crystal; space group; case; theory; result; experiment
BaRu2O6; P-31m; -; HSE06; computed band gap 2.2 eV; -
Nb4Si3; C2/c; -; r2SCAN; volume 16 Å³ per atom; -
Pd₈Si; P3̄1m; -; r2SCAN; volume 15 Å³ per atom; -
Ga₇Ge₂; P2/m; -; r2SCAN; "volumetric mass density 5.75 g/cm³; decomposition energy ΔEd (compound minus competing phases) 52 meV/atom; E_coh per atom 3.02 eV/atom; density of states at the Fermi level 0.17 per eV per atom"; -
Ho4Ga2AlSi2; Cm; -; r2SCAN; "volumetric mass density 7.64 g/cm³; decomposition energy ΔEd (compound minus competing phases) 30 meV/atom; density of states at the Fermi level 0.52 per eV per atom"; -
YZn4Ge2; P4/nbm; -; r2SCAN; magnetization M 0.0 Bohr magnetons per atom; -
ordered In₀.₅Al₀.₅As; Pna2₁; light: sun, lifetime: 1, gap: HSE06, bands: semilocal; AMSET (on r²SCAN's bands); "μe in the photovoltaic cell 2013.2 cm² V⁻¹ s⁻¹; hole mobility in the cell 104.3 cm² V⁻¹ s⁻¹"; -
Ta₂Mn₄O₉; P3̄c1; -; r²SCAN+U; computed direct gap Eg^dir 3.14 eV; band gap 3.5 eV (powder, UV-vis diffuse reflectance)
ThSeS; Pnma; -; r2SCAN; "shear modulus 42 GPa; elastic modulus 111 GPa"; -
MnO; Pa-3; -; r²SCAN+U; magnetization M 0.0 Bohr magnetons per atom; -
Ti2RhCu2Ge2Si2; Cmce; -; r2SCAN; magnetization M 0.0 Bohr magnetons per atom; -
Co₃Cu₂O₅; P3m1; -; r²SCAN+U; "maximum on-site magnetic moment 2.32 Bohr magnetons; saturation magnetization 0.00 T; energy of the lowest non-ferromagnetic order relative to the ferromagnetic state -120 meV per magnetic atom"; -